DFT-PBEsol run on orthorhombic ordered ZnSe0.5S0.5 [Pmn21] finished: unit cell dimension a = 3.879 Å, b-axis lattice constant = 6.728 Å, unit-cell edge length c = 6.368 Å, ρ = 4.831 g/cm³, mean nearest-neighbour (NN) spacing = 2.349 Å, avg. distance from Zn to its 4 NNs = 2.382 Å
HSE06@PBE run on stishovite (SiO2) [P42/mnm], (101) surface, 4.5 Å film finished: theoretical minimum direct band gap = 7.151 eV [experiment: bulk SiO2 (P42/mnm): optical gap = 8.75 eV (single crystal, 290 K, optical absorption threshold)]
PBE+D3(BJ) run on hexagonal MoSeTe [P63mc], two-dimensional crystal, number of layers: 1 finished: mean nearest-neighbour (NN) spacing = 2.600 Å, thickness d from the bottommost to the topmost atom = 3.498 Å, unit cell dimension a = 3.393 Å
DFT-PBEsol run on tetragonal AuO2 [I41/amd], (001) facet, slab thickness = 7.1 Å finished: surface formation energy = 1.5 J/m^2